1. Ba3ZnAs2O (P4/mmm): HSE06 hybrid DFT V/N 33.4 Å³/atom
2. Cu₂HgGeS₄ (Fmm2, orthorhombic): MACE-MPA-0 (machine-learned potential) V/N 20.5 Å³/atom [expt.: Cu2HgGeS4 (I-42m): volume 19.84 Å³/atom (diffraction)]
3. molybdenum diarsenide (MoAs₂) (Cmc2₁, orthorhombic), at 3 GPa: DFT (PBEsol) V/N 16.4 Å³/atom [expt.: MoAs2 (C2) at ambient pressure: volume 16.77 Å³/atom (diffraction)]
4. Zr5Se4 (I4/m), -2% uniaxial strain along [110]: r2SCAN meta-GGA V/N 22.1 Å³/atom
5. CuGeO3 (P21/c): DFT (PBEsol) V/N 10.3 Å³/atom [expt.: CuGeO3 (Pmma): volume 11.98 Å³/atom (diffraction)]
6. ZrTe₂O₆ (P3̄m1, trigonal): rev-vdW-DF2 V/N 17.0 Å³/atom
7. Ni₄AgGa (Cmmm, orthorhombic): DFT (PBEsol) V/N 11.9 Å³/atom
8. ZrClI₃ (P6₃mc, hexagonal): rev-vdW-DF2 (remark: doubtful: two programs disagree under rev-vdW-DF2) V/N 44.5 Å³/atom
9. ordered Mg₀.₅Zn₀.₂₅Hg₀.₂₅S₀.₂₅Se₀.₇₅ (Pm, monoclinic), at 1 GPa: HSE06 hybrid DFT V/N 24.9 Å³/atom
10. ordered In₀.₈Al₀.₂P₀.₆Sb₀.₂As₀.₂ (Cm, monoclinic), P1 order with 67% unlike pairs: HSE06 hybrid DFT V/N 26.7 Å³/atom
11. Zr₄Ti₂BSb₂ (Amm2, orthorhombic): DFT (PBEsol) V/N 18.7 Å³/atom
12. Fe3Sn (P63/mmc): PET-OMat-S (machine-learned potential) V/N 13.9 Å³/atom [expt.: volume 13.98 Å³/atom (diffraction)]
13. Ba₃Cu₆SiGe₂ (C2/m, monoclinic), +0.75% biaxial strain in the (001) plane: SevenNet-0 (machine-learned potential) V/N 22.3 Å³/atom
14. CuCd2InS4 (Cm): DFT (PBEsol) V/N 22.7 Å³/atom
15. Mn₆ZnGe (P6̄m2, hexagonal): HSE06 hybrid DFT V/N 16.7 Å³/atom
16. Zr₂WRu₃Si₃ (Amm2, orthorhombic), -1.5% biaxial strain in the (001) plane: r2SCAN meta-GGA V/N 14.9 Å³/atom
17. VAg6In (P4/mmm): r2SCAN+rVV10 (remark: not the ground state) V/N 17.4 Å³/atom
18. Rh₂Pt₄In₇Sn (Pm, monoclinic): PET-MAD-S 1.6 (machine-learned potential) V/N 20.9 Å³/atom
19. SrBi₂O₆ (P3̄1m, trigonal): DFT (PBEsol) V/N 16.0 Å³/atom [expt.: volume 15.77 Å³/atom (diffraction)]
20. AuAg₄CuSn₄ (Pm, monoclinic), -1% biaxial strain in the (001) plane: MACE-MPA-0 (machine-learned potential) V/N 21.8 Å³/atom
21. YAgS2 (C2/m): PET-OMAD-S (machine-learned potential) V/N 22.4 Å³/atom
22. Ge4Si7C (P3m1), -1.5% biaxial strain in the (0001) plane: r2SCAN meta-GGA V/N 18.9 Å³/atom
23. InGe₃O₆H₃ (R3m, rhombohedral): MACE-MPA-0 (machine-learned potential) (remark: doubtful: it relaxed to a cell whose proportions differ from the given one's by over 8%) V/N 15.8 Å³/atom
24. Pb₅Sn₂S₇ (Immm, orthorhombic): DFT (PBEsol) V/N 25.1 Å³/atom
25. ordered Hg₀.₂Zn₀.₄Cd₀.₄S₀.₂Te₀.₈ (P1, triclinic): HSE06 hybrid DFT V/N 30.4 Å³/atom
26. C3H6N8O (P21/c): r2SCAN+D3(BJ) V/N 9.3 Å³/atom [expt.: volume 9.62 Å³/atom (116 K, diffraction)]
27. ordered In₀.₅Al₀.₅As (P3m1, trigonal): DFT-LDA V/N 24.7 Å³/atom
28. gurimite (barium orthovanadate), +1% uniaxial strain along [1-100]: r2SCAN meta-GGA V/N 16.0 Å³/atom [expt.: unstrained Ba3V2O8 (R-3m): volume 15.88 Å³/atom (diffraction)]
29. Ag₃In₂ (C2/m, monoclinic): MACE-MPA-0 (machine-learned potential) V/N 21.7 Å³/atom
30. ZrPt₂Mg (P4₂/mmc, tetragonal): HSE06 hybrid DFT V/N 17.4 Å³/atom
31. V₃Cr₄ (R3̄, rhombohedral), at 5 GPa: r2SCAN meta-GGA V/N 11.7 Å³/atom
32. In₃Ga₃PAs₅ (R3, rhombohedral), +1% uniaxial strain along [0001]: MACE-MPA-0 (machine-learned potential) V/N 26.5 Å³/atom